Q: What does SevenNet-l3i5 (machine-learned potential) give for Mo2Al (space group P63/mmc) (remark: without LO-TO splitting)?
A: The maximum zone-center phonon frequency (no LO-TO splitting) is 333 cm-1.

Task: estimate the HSE06 hybrid DFT result for D019 Co3W (space group P6_3/mmc, hexagonal) (+3% biaxial strain in the (10-10) plane) (remark: doubtful: the cell isn't fully relaxed).
Answer: atomic volume 12.2 A^3/atom
As measured, unstrained Co3W (P63/mmc) has a volume of 11.69 Å³/atom (diffraction).

Task: estimate the HSE06 hybrid DFT result for intermetallic YCu4Zn2 (space group I4/mmm, tetragonal) (remark: doubtful: it includes the strain energy of another functional's geometry).
Answer: E_f -0.23 eV per atom

Task: estimate the DFT (PBEsol) result for β-Ga2O3 (space group C2/m) (at 5 GPa).
Answer: atomic volume 10.3 A^3/atom
Measurements on Ga2O3 (C2/m) at ambient pressure find a volume of 10.44 Å³/atom (273 K, diffraction).

Q: What does r2SCAN meta-GGA give for intermetallic ScAu2Cd (space group Fm-3m, cubic)?
A: The atomic volume is 18.9 A^3/atom.

Task: estimate the r2SCAN meta-GGA result for intermetallic MnRu4Ga3 (space group R-3m, rhombohedral) (remark: not the ground state; without LO-TO splitting).
Answer: maximum zone-center phonon frequency (no LO-TO splitting) 243 cm-1

Task: estimate the r²SCAN+D4 result for zincblende GaN (space group F-43m, cubic) (remark: without LO-TO splitting).
Answer: maximum zone-center phonon frequency (no LO-TO splitting) 552 cm-1
Experiment gives it a highest zone-centre phonon of 552 cm⁻¹.

Task: estimate the DFT-LDA result for ordered Cd0.75Hg0.25S (space group P-43m, cubic) (remark: doubtful: it includes the strain energy of another functional's geometry).
Answer: energy relative to the composition-weighted average of CdS and HgS in their F-43m forms 2.058 meV per atom

Task: estimate the r2SCAN meta-GGA result for LuInSe2 (space group R3m) (-1% biaxial strain in the (0001) plane) (remark: without LO-TO splitting).
Answer: maximum zone-center phonon frequency (no LO-TO splitting) 170 cm-1

Q: What does r²SCAN+D4 give for Ag3SbS2Se2 (space group C2)?
A: The calculated bandgap energy is 0.26 eV.

Task: estimate the DFT-LDA result for BiIn3S2Te4 (space group R3m, rhombohedral).
Answer: density of electronic states g(E) within roughly 0.2 eV on either side of the Fermi level 0.260 states/eV per atom

Q: What does DFT (PBEsol) give for 3R-CuLaO2?
A: The average κ_L at 300 K is 13.70 W/(m·K), the κ_ph(300 K) perpendicular to the c axis is 12.12 W/(m·K), the κ_ph ∥ c at 300 K is 16.85 W/(m·K) and the average κ_L at 300 K (isotopically pure) is 13.76 W/(m·K).

Q: What does evGW@r²SCAN give for F4La2S2Sr (space group I4/mmm, tetragonal) (-1% biaxial strain in the (001) plane)?
A: The calculated bandgap energy is 4.26 eV.

Task: estimate the DFT (PBEsol) result for Cu2GeMgSeTe3 (space group Cm, monoclinic) (on the lattice of MgCu2SiSeTe3) (remark: without LO-TO splitting).
Answer: maximum zone-center phonon frequency (no LO-TO splitting) 282 cm-1

Q: What does r2SCAN meta-GGA give for ordered MgS0.5Se0.5 (space group P-4m2, tetragonal) (+1% biaxial strain in the (100) plane) (remark: without LO-TO splitting)?
A: The maximum zone-center phonon frequency (no LO-TO splitting) is 332 cm-1.

Q: What does mBEEF give for strontium gold zinc silicide (Sr2Au2ZnSi5) (space group Amm2, orthorhombic) (-0.5% uniaxial strain along [100])?
A: The calculated bandgap energy is 0.00 eV.

Q: What does r2SCAN meta-GGA give for intermetallic CaMgAu2Al (space group I-4m2, tetragonal)?
A: The 300 K lattice-scattering resistivity in the basal plane is 13.02 μΩ cm, the phonon contribution to the c-axis resistivity at 300 K is 17.60 μΩ cm, the electron-phonon interaction constant lambda is 0.430 and the mean free path of electrons at 300 K is 8.585 nm.

Q: What does r²SCAN+rVV10 give for Pt2Mo-type MoNi2?
A: The atomic volume is 11.9 A^3/atom.

Task: estimate the r²SCAN+D3(BJ) result for Ba2CaNb2O9Sr (space group P-3m1, trigonal).
Answer: average high-frequency dielectric constant 4.188, static refractive index n(0) averaged over directions 2.046 and birefringence (n_e − n_o) -0.085

Task: estimate the r2SCAN meta-GGA result for MgNiZn (space group Imma) (on the lattice of MgIrZn).
Answer: mean nearest-neighbour (NN) spacing 2.626 Å and average Ni-site bond length (12 nearest neighbors) 2.774 Å

Q: What does GFN1-xTB (tight binding) give for C7Si5Ti2 (space group R3m, rhombohedral)?
A: The electron effective mass is 1.41 mₑ.

Task: estimate the PET-OMAD-S (machine-learned potential) result for intermetallic Ti5Rh (space group P4/mmm, tetragonal).
Answer: bulk modulus B 118 GPa

Q: What does r²SCAN+rVV10 give for ε-Fe (-1.5% biaxial strain in the (11-20) plane)?
A: The density of electronic states g(E) within roughly 0.2 eV on either side of the Fermi level is 1.115 states/eV per atom, the average electron speed at the Fermi level is 3.922 10⁵ m/s, the elastic strain energy is 9.526 meV per atom and the average in-plane stress (tensile positive) is -10.67 GPa.

Task: estimate the MACE-MPA-0 (machine-learned potential) result for YPd6Sb (space group P4/mmm).
Answer: second-order elastic constant C44 52.39 GPa, ν_H 0.361, longitudinal sound velocity v_l (polycrystalline) 4.418 km/s, transverse elastic wave velocity in the polycrystal 2.058 km/s and Debye characteristic temperature from elastic data 267.5 K

Task: estimate the r²SCAN+D3(BJ) result for rubidium potassium lanthanum bromide (RbK2LaBr6) (space group R3, rhombohedral).
Answer: average high-frequency dielectric constant 2.548, static refractive index n(0) averaged over directions 1.596 and birefringence (n_e − n_o) -0.003

Task: estimate the r2SCAN meta-GGA result for famatinite-type AsCu3Se4 (+1.6% uniaxial strain along [001]).
Answer: calculated bandgap energy 0.00 eV
In the lab, unstrained AsCu3Se4 (I-42m) shows a band gap of 0.88 eV (298 K).

Q: What does WC give for barium lanthanum tantalum oxide (Ba2LaTaO6) (space group I4/m, tetragonal)?
A: The calculated direct band gap is 3.732 eV.

Task: estimate the WC result for strontium chromium niobium oxide (Sr2CrNbO6) (space group C2/m, monoclinic) (+3% uniaxial strain along [010]) (remark: not the ground state).
Answer: calculated bandgap energy 0.63 eV
Experiment gives unstrained Sr2CrNbO6 (Fm-3m) a band gap of 2.36 eV (diffuse reflectance).

Task: estimate the DFT (PBEsol) result for cubic Cl6Cs2FeNa (+2.25% shear strain between [001] and [110]).
Answer: lowest q = 0 optical phonon frequency ν_opt (minus sign if imaginary) 42.25 cm-1

Q: What does DFT-LDA give for GaSbSeTe2 (space group Cm, monoclinic)?
A: The density of electronic states g(E) within roughly 0.4 eV on either side of the Fermi level is 0.265 states/eV per atom.

Q: What does DFT (PBEsol) give for intermetallic TiCuAl2 (space group P4/mmm, tetragonal) (on the lattice of ScCuAl2)?
A: The lowest q = 0 optical phonon frequency ν_opt (minus sign if imaginary) is 117.8 cm-1.

Task: estimate the DFT (PBEsol) result for intermetallic TiIrRhIn (space group I-4m2, tetragonal) (-0.5% biaxial strain in the (001) plane).
Answer: density of electronic states g(E) within roughly 0.2 eV on either side of the Fermi level 0.306 states/eV per atom, average electron speed at the Fermi level 6.385 10⁵ m/s, elastic strain energy 0.704 meV per atom and average in-plane stress (tensile positive) -1.315 GPa